CsIO$_3$ in R3m, #160 ((0001) in-plane biaxial strain of -2.4%) was studied in r²SCAN, where its lattice constant a equals 6.462 Å, its lattice constant c equals 8.231 Å, its density equals 5.151 g/cm³ and its strain normal to the (0001) plane equals 1.769 %. When unstrained CsIO3 (R3m) is measured, a = 6.605, c = 8.087 Å (296 K, diffraction). When unstrained CsIO3 (monoclinic) is measured, the density is 4.85 g/cm³.
Within rev-vdW-DF2, As$_4$Te$_3$S$_3$ in Cm, #8 ((001) in-plane biaxial strain of +2.4%) is found to have a volume of 25.8 Å³ per atom.
Sr2NiPt3Si4 in P-4m2 was studied in AM05, where its volume equals 17.5 Å³ per atom.
Within r²SCAN, CaCoGe in P4/nmm, #129 (pressurized to 6 GPa) is found to have a bulk modulus of 102 GPa.